{"compound": "AuSn2SiAs3", "space_group": "P1, #1", "method": "r2SCAN+rVV10", "formation energy [eV/atom]": -0.07}
{"compound": "CsCuS", "space_group": "Cmcm", "system": "light: 450, lifetime: 1, gap: HSE06, bands: semilocal", "method": "a photovoltaic cell's simulation (drift-diffusion, with HSE06's gap and AMSET on r2SCAN's bands)", "cell efficiency under the laser at 450 nm [%]": 62.7, "open-circuit voltage under the laser at 450 nm [V]": 2.11, "short-circuit current per watt under the laser at 450 nm [mA/W]": 356, "fill factor under the laser at 450 nm [%]": 83}
{"compound": "Sc2MoN3", "space_group": "P63/mmc, #194", "method": "r²SCAN", "density [g/cm³]": 5.91, "energy above competing phases [meV/atom]": 75, "cohesive energy [eV/atom]": 6.23, "states at Fermi level [per eV per atom]": 0.38}
{"compound": "ZnFeAl2Te6", "space_group": "P-1, #2", "method": "r2SCAN+rVV10", "formation energy [eV/atom]": -0.35}
{"compound": "Ag2MnSe3S", "space_group": "P21, #4", "method": "r2SCAN+rVV10", "volume [Å³/atom]": 21.7}
{"compound": "V3ZnN", "space_group": "Pm-3m, #221", "system": "treated as non-magnetic", "method": "r²SCAN", "density [g/cm³]": 6.47, "cohesive energy [eV/atom]": 4.62, "states at Fermi level [per eV per atom]": 1.704}
{"compound": "Cu4Mn3FeIn8O20", "space_group": "Pm", "method": "r2SCAN+U", "formation energy [eV/atom]": -1.67}
{"compound": "Y2Si3", "space_group": "Pnma, #62", "method": "r²SCAN", "formation energy [eV/atom]": -0.72}
{"compound": "ZrSbAs", "space_group": "Pnnm", "method": "r2SCAN+rVV10", "density [g/cm³]": 7.24, "energy above competing phases [meV/atom]": 113, "cohesive energy [eV/atom]": 4.73, "states at Fermi level [per eV per atom]": 0.16}
{"compound": "Ni6Ir", "space_group": "C2/m, #12", "method": "r²SCAN", "magnetic moment [μB/atom]": 0.77}
{"compound": "Ca3La2N4", "space_group": "Pnnm", "method": "r²SCAN", "density [g/cm³]": 4.73, "cohesive energy [eV/atom]": 4.81}
{"compound": "AgNiO3", "space_group": "R-3, #148", "system": "double counting: fixed, bands: r2scan, kelvin: 600", "method": "r2SCAN+DMFT at 600 K with a fixed double counting", "magnetic ions' share of the states at the poorer edge of the gap by DMFT, taken as 0 if there is no gap or a wide band sets it [%]": 0.00}
{"compound": "LiLuO2", "space_group": "Pnma, #62", "method": "r²SCAN", "density [g/cm³]": 7.53, "energy above competing phases [meV/atom]": -27, "cohesive energy [eV/atom]": 6.04}
{"compound": "Ca2LaYMg2Ta2O12", "space_group": "P1, #1", "method": "r²SCAN", "shear modulus [GPa]": 85, "Young's modulus [GPa]": 215}
{"compound": "Rb7InGe8Te12", "space_group": "R3", "method": "r2SCAN+rVV10", "volume [Å³/atom]": 36.9}
{"compound": "Zn2Ru2O5", "space_group": "C2/m, #12", "method": "r²SCAN", "density [g/cm³]": 7.12, "energy above competing phases [meV/atom]": 186, "cohesive energy [eV/atom]": 4.44}
{"compound": "LiMnRhO4", "space_group": "P3121", "method": "r2SCAN+U", "remark": "the magnetic order is undecided", "largest atomic moment [μB]": 2.72, "magnetisation [T]": 0.32, "lead of parallel spins over the best other order [meV per magnetic atom]": -1}
{"compound": "VMoO5", "space_group": "Cc, #9", "method": "HSE", "mean altermagnetic splitting in HSE06 [eV]": 0.026}
{"compound": "Hf2Nb2Mn6GaAl (11-22) surface", "space_group": "P3m1, #156", "method": "r²SCAN", "surface energy [J/m2]": 2.18}
{"compound": "MnFe3O2(PO4)2", "space_group": "P-1, #2", "method": "r2SCAN+U", "volume [Å³/atom]": 11.3}
{"compound": "InTiF4", "space_group": "Pna21, #33", "method": "r2SCAN+U", "magnetic moment [μB/atom]": 0.00}
{"compound": "SrIn2GeO6", "space_group": "I41/acd, #142", "method": "r²SCAN", "volume [Å³/atom]": 13.5}
{"compound": "CeV3O9", "space_group": "P21/m, #11", "method": "r²SCAN", "remark": "the magnetic order is undecided", "largest atomic moment [μB]": 0.69, "magnetisation [T]": 0.08, "lead of parallel spins over the best other order [meV per magnetic atom]": 1}
{"compound": "Co6Pd3C", "space_group": "P63/mmc, #194", "method": "r²SCAN", "shear modulus [GPa]": 44, "Young's modulus [GPa]": 122}
{"compound": "TiCrC2", "space_group": "P63/mmc, #194", "method": "r²SCAN", "formation energy [eV/atom]": -0.43}
{"compound": "ScCr2Co", "space_group": "R3m, #160", "method": "r²SCAN", "largest atomic moment [μB]": 2.88, "magnetisation [T]": 0.05, "size of the spin polarisation at Fermi level [%]": 42}
{"compound": "YInW2N6", "space_group": "R3, #146", "method": "r²SCAN", "magnetic moment [μB/atom]": 0.00}
{"compound": "Rh2S3", "space_group": "R-3c, #167", "method": "r²SCAN", "volume [Å³/atom]": 16.3, "observed": "Rh2S3 (Pbcn): volume 15.54 Å³/atom (diffraction)"}
{"compound": "MgOs2O6", "space_group": "P42/mnm, #136", "system": "transition: Néel", "method": "r2SCAN linear response, Monte Carlo", "Néel temperature by linear response [K]": 759}
{"compound": "InC", "space_group": "Immm, #71", "method": "r2SCAN+rVV10", "magnetic moment [μB/atom]": 0.00}
{"compound": "BiTe3", "space_group": "R-3m, #166", "method": "r2SCAN+rVV10", "shear modulus [GPa]": 18, "Young's modulus [GPa]": 44}
{"compound": "SrMoSiO6", "space_group": "P-1, #2", "method": "r²SCAN", "volume [Å³/atom]": 15.5}